First-principles data

formula & symmetry & system & lab value & functional & remark & result \\
\hline
YSi$_{2}$TaO$_{8}$ & I$\bar{4}$m2, No. 119 & - & - & LDA & - & theoretical band gap 3.49 eV \\
BN & Fmm2 & +2% uniaxial strain along [010], other dimensions held & unstrained BN (hexagonal (hBN), P63/mmc): optical gap = 5.9 eV (electron energy loss spectroscopy) & TASK & - & theoretical band gap 5.05 eV \\
B20 NiSi & P213 & +2.4% biaxial strain in the (001) plane & - & CHGNet 0.3.0 (machine-learned potential) & - & energy relative to the unstrained cell 3.805 meV/atom; mean in-plane stress, positive in tension 2.032 GPa \\
Y$_{3}$NbO$_{7}$ & Cmmm, No. 65 & - & - & PW91 & - & volume 13.7 Å³/atom \\
HfSi$_{4}$C$_{5}$ & I$\bar{4}$m2, No. 119 & - & - & GFN1-xTB (tight binding) & - & volume 12.2 Å³/atom \\
Al6Te2Se3S & Cm & - & - & PET-OMAD-S+D3(BJ) (machine-learned potential) & without LO-TO splitting & top optical phonon 453 cm-1 \\
CrTaO4 & Cmmm & - & CrTaO4 (alloy, P42/mnm): bulk modulus = 181 GPa & MACE-MPA-0 (machine-learned potential) & - & bulk modulus 206 GPa \\
AlGaAs$_{2}$ & P$\bar{4}$m2, No. 115 & - & - & HSE06@PBE & - & theoretical band gap 1.89 eV \\
LiMoSO & R3m, No. 160 & P = 10 GPa & - & PBEsol & - & lattice constant a 2.910 Å; lattice constant c 17.72 Å; density 5.785 g/cm³; mean distance to the nearest neighbour 2.100 Å; shortest distance from O to its first shell of neighbours 1.931 Å; longest distance from O to its first shell of neighbours 2.189 Å \\
Ge$_{5}$Si & P$\bar{3}$m1, No. 164 & (0001) biaxial strain, ε = -1% & - & LDA & - & volume 21.0 Å³/atom \\
Mn4GaAlB4 & C2/m & +1% biaxial strain in the (010) plane & - & PBE & - & density of states within about 0.2 eV of the Fermi level 0.550 states/eV per atom; spin polarisation near the Fermi level 26.77 %; largest spin moment on one atom 0.465 μB; energy relative to the unstrained cell 2.358 meV/atom; mean in-plane stress, positive in tension 4.654 GPa \\
LiF & Fm-3m & - & shear modulus = 45 GPa, Young's modulus = 110 GPa, Poisson's ratio = 0.22 (rocksalt, single crystal), longitudinal speed of sound = 7.32 km/s, transverse speed of sound = 4.308 km/s (rock salt, 298 K, adiabatic, Hill average from single-crystal constants, ultrasonic pulse) & PBE & - & shear modulus (Hill average) 49.30 GPa; Young's modulus (Hill average) 117.7 GPa; Poisson's ratio (Hill average) 0.193; longitudinal speed of sound in a polycrystal 7.187 km/s; transverse speed of sound in a polycrystal 4.432 km/s \\